Computed values

Within HISS, the (010) surface of La3Pt3Ge (space group P-1) (10.9 Å film) is found to have a work function of 2.6 eV.
NaGeBiTe3 (space group P3m1) was studied in PBEsol, where its compression modulus equals 35 GPa.
Within rVV10, Cd4IBr7 (space group Pm) (remark: doubtful: it relaxed to a cell whose proportions differ from the given one's by over 8%) is found to have a volume per atom of 30 Å³ per atom.
Within BLYP, a tantalum substitutional on hafnium in K2PtCl6-type rubidium hexachlorohafnate (1 of 4 replaced) is found to have a theoretical widest gap in the density of states around EF of 3.108 eV and a theoretical electronic gap between occupied and empty levels of 0.000 eV.
Within HSE06, a neutral S vacancy (site 2 of 6) in Pb5Sn3S8 (space group Pmm2) (32-atom cell) (remark: doubtful: the cells may differ in a second way, such as a distortion that only some of them made, so their differences needn't come from the stated change) is found to have a theoretical widest gap in the density of states around EF of 0.362 eV and a theoretical electronic gap between occupied and empty levels of 0.362 eV.
Within r²SCAN, neutral antisite copper on the sulfur sublattice (3-fold site) in GaCuZrS3 (space group Cmcm) (36-atom host supercell) is found to have a largest displacement of a host atom of 0.736 Å.
Within GAM, InPd3Ti2 (space group P-3m1) is found to have a D(E) averaged from about 0.4 eV below to about 0.4 eV above EF of 1.193 states/eV per atom.
Within r2SCAN0, epsilon-indium(II) selenide is found to have a theoretical widest gap in the density of states around EF of 2.048 eV and a theoretical electronic gap between occupied and empty levels of 2.048 eV. As measured, InSe (P-6m2) has a band gap of 1.31 eV (4 K, near-band-edge photoluminescence peak).
PtRuBaO6 (space group P312) was studied in HISS, where its maximum local spin moment equals 1.724 Bohr magnetons.
PdSe (palladium monoselenide) (space group R3m) was studied in r²SCAN, where its D(E) averaged from about 0.2 eV below to about 0.2 eV above EF equals 0.457 states/eV per atom.
A (001)-oriented surface of ZnAg2F5 (space group Cmcm) (film 15.9 angstroms in thickness) was studied in HISS, where its D(E) averaged from about 0.2 eV below to about 0.2 eV above EF equals 0.416 states/eV per atom.
Within r²SCAN, Co3MoGe4 (space group R3) is found to have a magnetic moment of 0.4 μB/atom.
A (10-10)-oriented surface of Al3ZnMg3Ge2 (space group P-62m) (film 17.5 angstroms in thickness) was studied in r²SCAN, where its average nearest-neighbor distance equals 2.639 Å, its film thickness measured between the outermost atomic centers equals 16.02 Å and its minimum nearest-neighbour distance equals 2.554 Å.
Within r²SCAN, Nb13Sc2Ta15C15 (space group Cm) (widely separated impurity pair) is found to have a D(E) averaged from about 0.4 eV below to about 0.4 eV above EF of 0.409 states/eV per atom.
Within r²SCAN, Au substituting for Al (next to 8 Al and 4 Ti) in TiAl2 (space group I41/amd) (1 in 16) is found to have a D(E) averaged from about 0.4 eV below to about 0.4 eV above EF of 0.429 states/eV per atom.
Within r2SCAN+D4, the (11-20) surface of Cd2ZnSSe2 (space group P3m1) (8.3 Å film) is found to have an electron affinity (EA) of 4.0 eV.